First-principles data

- Cs2SICl3Br2 (No. 42): HSE06 calculated smallest valence-to-conduction band gap at the same k-point 2.496 eV
- HfSiO4 (No. 125): rMS-RPBEl calculated smallest valence-to-conduction band gap at the same k-point 4.285 eV
- HgBa2O2Br2 (No. 12), -1.2% [001] uniaxial strain: DSH calculated smallest valence-to-conduction band gap at the same k-point 6.422 eV
- chalcopyrite CuBS2, under biaxial strain of +1% in the (110) plane: evGW0@r2SCAN calculated smallest valence-to-conduction band gap at the same k-point 2.545 eV; vs measured: unstrained CuBS2 (I-42d): band gap = 3.61 eV (powder, UV-Vis diffuse reflectance)
- HfO2 (No. 29), +0.5% [100] uniaxial strain: CAM-B3LYP calculated smallest valence-to-conduction band gap at the same k-point 9.500 eV; vs measured: unstrained HfO2 (phase not stated): smallest direct gap = 5.9 eV
- CaKI2Br (No. 1), +3% equibiaxial strain in (001), other strain components zero: evGW0@r2SCAN calculated smallest valence-to-conduction band gap at the same k-point 6.461 eV
- PdSrBr6 (No. 148): evGW0@PBEsol calculated smallest valence-to-conduction band gap at the same k-point 2.536 eV
- CdZnBe2Se4 (No. 82): LDA calculated smallest valence-to-conduction band gap at the same k-point 2.204 eV
- In3Ga2As5 (R3m), on the lattice of In3Ga2P5: SG4 (remark: doubtful: the gap is so narrow that the bands may be crossed or inverted) calculated smallest valence-to-conduction band gap at the same k-point 0.126 eV
- Cu2CdTiS2Se2 (Fmm2), on the lattice of Cu2ZnTiS2Se2: r2SCANh calculated smallest valence-to-conduction band gap at the same k-point 1.568 eV
- GaCl2I (No. 12), under 3 GPa pressure: r2SCAN+D3(BJ) calculated smallest valence-to-conduction band gap at the same k-point 3.499 eV
- Ba5SeS3Te (No. 8): RS-DDH calculated smallest valence-to-conduction band gap at the same k-point 3.216 eV
- ZnHgTe2 (No. 115): AM05 (remark: doubtful: the gap is so narrow that the bands may be crossed or inverted) calculated smallest valence-to-conduction band gap at the same k-point 0.032 eV
- AuRb2As (No. 63): RS-DDH calculated smallest valence-to-conduction band gap at the same k-point 1.907 eV
- SnCdCu2Se3Te (No. 8), under biaxial strain of -1.5% in the (010) plane: HSE06 calculated smallest valence-to-conduction band gap at the same k-point 0.704 eV, strain energy 4.001 meV per atom, mean in-plane normal stress in the tension-positive convention -1.573 GPa
- RaSrBr4 (R-3m), +3% biaxial strain in the (0001) plane: HSE06 calculated smallest valence-to-conduction band gap at the same k-point 5.441 eV